compound & space group & theory & volume [Å³/atom] & experimental value \\
\hline
Rb4TeSSe4 & Cm & GGA-PBEsol & 33.0 & - \\
monoclinic triiron tetrasulfide & C2/m, No. 12 & BLYP & 15.4 & Fe3S4 (R-3m): volume 17.13 Å³/atom (diffraction) \\
cubic Ra2ScSbO6 & Fm-3m, No. 225 & r²SCAN & 14.5 & - \\
monoclinic La2CeSn3Bi6 & C2/m, No. 12 & PET-OMat-S (machine-learned potential) & 30.0 & - \\
trigonal ordered LiBa0.5Sr0.5Sb & P-3m1, No. 164 & GGA-PBEsol & 28.8 & - \\
orthorhombic Cu3Ag2Zn & Cmmm, No. 65 & GGA-PBEsol & 13.5 & - \\
monoclinic Rb2CdSbH & P2_1/m, No. 11 & HSE & 35.3 & - \\
orthorhombic Au3Sn2 & Fdd2, No. 43 & GGA-PBEsol & 20.6 & - \\
rhombohedral CsBiSTe & R3m, No. 160 & GGA-PBEsol & 34.3 & - \\
monoclinic Ir2MnTe6 & C2/m, No. 12 & r²SCAN & 25.2 & - \\
In8GaSi & P1 & HISS & 24.7 & - \\
tetragonal Ga2GeSe & I-42d, No. 122 & PET-OMAD-S (machine-learned potential) & 23.6 & - \\
trigonal Hg3Mg6SeS5Te3 & P31m, No. 157 & r²SCAN & 27.2 & - \\
rhombohedral Mg2LaAu4Zn & R-3m, No. 166 & r2SCAN+D3(BJ) & 19.7 & - \\
monoclinic Y3Sc2GaSe6 & Cm, No. 8 & MACE-MPA-0 (machine-learned potential) & 23.4 & - \\
hexagonal SrPt3Ga2 & P6/mmm, No. 191 & GGA-PBEsol & 18.1 & - \\
Ti3Ir2NiGa3 & P-62m & GGA-PBEsol & 14.3 & - \\
orthorhombic Mn3Fe5 & Pmm2, No. 25 & MACE-MPA-0 (machine-learned potential) & 10.5 & - \\
trigonal K2Pb2Ge2O7 & P-3, No. 147 & r2SCAN+rVV10 & 17.2 & - \\
orthorhombic SnPbCd8Se2Te8 & Cmmm, No. 65 & r²SCAN & 28.1 & - \\
La4H11F & Cm & r²SCAN & 12.4 & - \\
triclinic ordered GaP0.5As0.5 & P-1, No. 2 & GGA-PBEsol & 17.7 & - \\
monoclinic ordered ZnSn0.5Ge0.5P2 & Pm, No. 6 & PET-OMAD-S (machine-learned potential) & 21.0 & - \\
triclinic Al7P4Sb2As & P1, No. 1 & PET-MAD-S 1.6 (machine-learned potential) & 23.2 & - \\